Calculated properties

According to HSE06, C7H4N3OTl (space group P-1) has a calculated Eg (direct) of 2.95 eV, a calculated energy gap including spin-orbit interaction of 2.86 eV and a calculated smallest direct gap including spin–orbit coupling (SOC) of 2.91 eV.
At the HSE06 level, CuSrTeF (space group P4/nmm) shows a calculated Eg (direct) of 2.54 eV, a calculated energy gap including spin-orbit interaction of 2.33 eV and a calculated smallest direct gap including spin–orbit coupling (SOC) of 2.33 eV.
At the HSE06 level, TmHoCs2Se4 (space group P2/m) (remark: 4f levels left out) shows a calculated Eg (direct) of 2.57 eV.
At the HSE06 level, calcium selenate (space group Cmce) shows a calculated Eg (direct) of 6.13 eV and a calculated energy gap including spin-orbit interaction of 5.88 eV.
At the HSE06 level, Dy3Rb3TeS8 (space group R-3m) (remark: 4f levels left out) shows a calculated Eg (direct) of 2.64 eV, a calculated energy gap including spin-orbit interaction of 2.43 eV and a calculated smallest direct gap including spin–orbit coupling (SOC) of 2.57 eV.
At the HSE06 level, VRb2Br4 (space group I4/mmm) shows a calculated Eg (direct) of 3.78 eV.
According to HSE06, Rb2TlInO4 (space group P2/m) has a calculated Eg (direct) of 2.69 eV, a calculated energy gap including spin-orbit interaction of 2.46 eV and a calculated smallest direct gap including spin–orbit coupling (SOC) of 2.67 eV.
According to r²SCAN+rVV10, Bi3AlSr3 (space group Cmce) has a calculated Eg (direct) of 0.61 eV and a calculated energy gap including spin-orbit interaction of 0.09 eV.
At the r²SCAN+rVV10 level, ZnBi2S4 (space group Fd-3m) shows a calculated Eg (direct) of 1.51 eV and a calculated energy gap including spin-orbit interaction of 0.47 eV.
At the HSE06 level, Ba2SnO8H8 (space group P2_1/c) shows a calculated Eg (direct) of 5.64 eV, a calculated energy gap including spin-orbit interaction of 5.64 eV and a calculated smallest direct gap including spin–orbit coupling (SOC) of 5.64 eV.
At the HSE06 level, YBi(PO4)2 (space group I-4m2) shows a calculated Eg (direct) of 6.24 eV, a calculated energy gap including spin-orbit interaction of 4.96 eV and a calculated smallest direct gap including spin–orbit coupling (SOC) of 5.04 eV.
According to GW (G0W0@r²SCAN), scandium niobate (space group I4_1/a) has a calculated Eg (direct) of 5.54 eV, a quasiparticle renormalization factor Z at the VBM of 0.76, a quasiparticle residue at the bottom of the conduction band of 0.79, a calculated energy gap including spin-orbit interaction of 5.32 eV and a calculated smallest direct gap including spin–orbit coupling (SOC) of 5.54 eV. Experiment gives ScNbO4 (P2/c) an optical gap of 4.8 eV (from a fit with excitons, not a Tauc plot, at room temperature, by diffuse reflectance, on a powder). Experiment gives ScNbO4 (monoclinic wolframite-type, P2/c) a band gap of 4.8 eV (powder, UV-vis diffuse reflectance).